DFT results

r2SCAN+rVV10 predicts that CoO8Cl2 [R-3] has a cell volume per atom of 12.5 A^3/atom.

GGA-PBEsol predicts that Ta2Mo2C3 [#12] has a cell volume per atom of 11.7 A^3/atom.

PET-OMat-S (machine-learned potential) predicts that LaZnAsN [#160] has a cell volume per atom of 21.0 A^3/atom.

GGA-PBEsol predicts that Pt2NiPdAu2Ga2 [P4mm] has a cell volume per atom of 14.6 A^3/atom.

r²SCAN predicts that Cu2In3Ga3P4S4 [#23] has a cell volume per atom of 21.3 A^3/atom.

GGA-PBEsol predicts that PdCoNiSn4 [#1] has a cell volume per atom of 18.3 A^3/atom.

GGA-PBEsol predicts that HfTiNi2 [#11] has a cell volume per atom of 14.5 A^3/atom.

r²SCAN predicts that Zr4V8W4C7N [Fmm2] has a cell volume per atom of 12.3 A^3/atom.

r²SCAN gives Ag2C2N2TeS [Pmn21] a cell volume per atom of 23.1 A^3/atom.

r²SCAN predicts that Ba3SrO4 [Amm2] (remark: doubtful: two programs disagree under PBEsol) has a cell volume per atom of 26.0 A^3/atom.

PET-OMAD-S+D3(BJ) (machine-learned potential) gives VOF3 [Cmc21] (remark: doubtful: it relaxed to a cell whose proportions differ from the given one's by over 8%) a cell volume per atom of 12.7 A^3/atom. In experiments on VOF3 (P21/c), the volume is 13.02 Å³/atom (183 K, diffraction).

HSE gives BaSrTiS4 [#107] a cell volume per atom of 24.4 A^3/atom.

PET-OMAD-S+D3(BJ) (machine-learned potential) predicts that Mg2SeBr2 [C2/m] has a cell volume per atom of 22.6 A^3/atom.

r2SCAN+rVV10 predicts that Ni2SnSb [P-6m2] has a cell volume per atom of 16.8 A^3/atom.

GGA-PBEsol predicts that CaCo2Sb2 [#139] has a cell volume per atom of 19.4 A^3/atom.

r²SCAN predicts that Rb2SrZn2Se3S [#8] has a cell volume per atom of 29.2 A^3/atom.